Computed values

We ran PBE on monoclinic NiPtGe₂ (P2₁/m) and found that its DOS near E_F (about ±0.2 eV) is 0.366 states/eV per atom.
We ran r²SCAN+rVV10 on monoclinic AlGa₂BN₂As₂ (Pm) and found that its DOS near E_F (about ±0.4 eV) is 0.082 states/eV per atom.
When a 2D slab of FeS is calculated with r2SCAN, the DOS near E_F (about ±0.4 eV) is 0.486 states/eV per atom.
We ran PBEsol on NaZnAs (P4/nmm) (under +2.25% of biaxial strain in the (001) plane) and found that its lattice parameter along the a axis is 4.217 angstrom and its cell length c is 6.941 angstrom. When unstrained NaZnAs (P4/nmm) is measured, a = 4.176 Å.
We ran PBE+D3(BJ) on orthorhombic VOClBr (Imm2) and found that its formation energy per atom is -1.58 eV per atom.
We ran HSEsol on trigonal Mg₃P₂(112̄0) (P3̄m1) (10.3 Å slab) and found that its theoretical direct gap E_g,dir is 1.465 eV. In the lab, bulk Mg3P2 (Ia-3) shows a band gap of 1.6 eV (approximate value).
We ran LDA on a sheet of WS2 (P63/mmc) (3 layers) and found that its VBM depth below vacuum is 5.37 eV. Measurements on WS2 (R3m) find an ionisation energy of 5.74 eV (film, 1 layer).
We ran PBE on Ga3PAsSb (P3m1) (remark: doubtful) and found that its c44 is 32.75 GPa, its Poisson's ratio ν_H in the Hill approximation is 0.242, its Vickers hardness (empirical model) is 5.372 GPa, its polycrystalline longitudinal elastic wave velocity v_l is 4.629 km s⁻¹, its v_t (polycrystal) is 2.700 km s⁻¹ and its elastic Debye temperature θ_D is 305.9 K.
We ran PBE on trigonal Sn₂AuPd(112̄0) (P3̄m1) (6.2 Å slab) (remark: doubtful) and found that its DOS near E_F (about ±0.2 eV) is 0.409 states/eV per atom.
When a (11-20) film of CdS (about 8 Å thick) is calculated with BLYP, the theoretical direct gap E_g,dir is 1.874 eV.
We ran LDA on Ga substituting for Al in NaAlSi (P4/nmm) (1 in 8) and found that its DOS near E_F (about ±0.4 eV) is 0.165 states/eV per atom.
When hexagonal Nb₃TaN₄(112̄0) (P6̄m2) (5.9 Å slab) is calculated with PBEsol, the mean distance to the closest neighbouring atom is 2.060 angstrom, the slab thickness d between the centres of the outermost atoms is 4.376 angstrom and the shortest interatomic contact is 1.992 angstrom.
When hexagonal MoNb₂CN₂ (P6̄m2) is calculated with PBE, the formation energy per atom is -0.65 eV per atom.
We ran SevenNet-l3i5 (machine-learned potential) on monoclinic VKSe₂(001) (C2/c) (10.4 Å slab) and found that its γ_surf is 0.44 J/m2.
When cubic RuMoV₂(110) (Fm3̄m) (8.5 Å slab) is calculated with r2SCAN, the mean distance to the closest neighbouring atom is 2.534 angstrom, the slab thickness d between the centres of the outermost atoms is 6.369 angstrom and the shortest interatomic contact is 2.513 angstrom.
When pyrite-type PdSe₂(010) (9.4 Å slab) is calculated with PBE, the DOS near E_F (about ±0.2 eV) is 0.415 states/eV per atom.
We ran PBEsol on orthorhombic Ga₃PSb₂(100) (Imm2) (8.3 Å slab) and found that its VBM depth below vacuum is 4.79 eV.
When N_Se (site 1 of 3) in nevskite (BiSe) (P3̄m1) (1 of 18 replaced) is calculated with PBE+D3(BJ), the lattice parameter along the a axis is 4.150 angstrom, the cell length c is 22.86 angstrom, the average distance from the dopant site to its 3 nearest neighbors is 2.284 angstrom and the change in average atomic volume is -2.136 %.
We ran PBEsol on V_Ga⁰ (site 3 of 3) in trigonal Al₂Ga₃In₃N₈ (P3m1) (periodic cell with 48 atoms) (remark: doubtful: the moment doesn't fit the electron count, so bands are partly filled on this k-mesh) and found that its theoretical occupied-unoccupied gap is 0.000 eV.
When Cd_Ga in trigonal Al₂GaN₃ (P3m1) (1 of 4 replaced) is calculated with RPBE (remark: doubtful: it includes the strain energy of another functional's geometry), the substitutional energy is 3.65 eV.
We ran revPBE on tetragonal BiIn(001) (P4/nmm) (19.6 Å slab) and found that its work function Φ is 4.24 eV.
We ran MACE-MPA-0 (machine-learned potential) on a neutral Mg vacancy in MgZnO2 (P3m1) (36-atom cell, from the pure elements) and found that its ΔE_f is 6.59 eV.
We ran rVV10 on a 2D slab of monoclinic SiP (C2/m) (layer number N = 1) and found that its electron affinity (EA) is 4.04 eV.
When the (11-20) surface of CaMgS2 (R-3m) (3.8 Å film) is calculated with HSE06@PBE, the theoretical band gap is 3.57 eV.